Simulation summary

According to DD-RSH-CAM with spin-orbit coupling, Ga(SO4)F (space group Cm) has a calculated excess of the least direct gap over the band gap by DD-RSH-CAM of 0.00 eV.

At the DFT-r2SCAN level, LiLaSnP2 (space group Cmc2_1) shows a volume of 24.2 Å³/atom.

At the DFT-r2SCAN level, Eu2Ir2Si (space group C2/c) shows a shear modulus of 35 GPa and a Young's modulus of 93 GPa.

According to DFT-r2SCAN, MnAuSe4 (space group P2/m) (remark: the magnetic order is undecided) has a largest atomic moment of 3.96 μB, a magnetisation of 0.33 T, a size of the spin polarisation at Fermi level of 94 % and a lead of parallel spins over the best other order of 2 meV per magnetic atom.

According to r2SCAN+rVV10, Eu2InAlS5 (space group Cm) (remark: the magnetic order is undecided) has a largest atomic moment of 6.82 μB, a magnetisation of 0.74 T, a size of the spin polarisation at Fermi level of 81 % and a lead of parallel spins over the best other order of 1 meV per magnetic atom.

According to r2SCAN+rVV10, SnS (space group Ama2) has a volume of 24.4 Å³/atom. When SnS (Pnma) is measured, the volume is 24.19 Å³/atom (diffraction).

At the r2SCAN+rVV10 level, CsPF6 (space group R-3m) shows a density of 3.65 g/cm³, an energy above competing phases of 6 meV/atom and a cohesive energy of 4.28 eV/atom.

According to DFT-r2SCAN, Gd2ONF (space group P3m1) has a largest atomic moment of 6.87 μB, a magnetisation of 0.00 T and a lead of parallel spins over the best other order of -4 meV per magnetic atom.

According to r2SCAN with spin-orbit coupling, Tl3ScF6 (space group Cc) has a spin splitting at the valence edge in r2SCAN of 1 meV, a spin splitting at the conduction edge in r2SCAN of 51 meV and a valley splitting of the valence edge in r2SCAN of 1 meV.

At the PBE against the same mixture level, MgRh2H6 (space group I4/mmm) (compare: mixture) shows an energy in PBE above the mixture of its competing phases of 87 meV per atom.

According to r2SCAN+rVV10, KNbO2S (space group P4mm) has a net magnetic moment of 0.00 μB/atom.

According to DFT-PBE, Rb2SnI6 (space group Fm-3m) has a net magnetic moment of 0.00 μB/atom.

According to DFT-r2SCAN, defect chalcopyrite CdAl2Te4 (space group I-4) has a density of 4.86 g/cm³, an energy above competing phases of -22 meV/atom and a cohesive energy of 3.06 eV/atom. As measured, CdAl2Te4 (I-4) has a density of 5.1 g/cm³ (defect chalcopyrite, structure uncertain).

According to DFT-HSE06, ThIF3 (space group P-6m2) has a calculated band gap of 3.22 eV.

At the DFT-r2SCAN level, BaSc(BO3)(CO3) (space group P21/m) shows a density of 4.18 g/cm³ and a cohesive energy of 6.52 eV/atom.

At the DFT-r2SCAN level, Gd2OsO7 (space group Cmcm) shows a volume of 15.8 Å³/atom.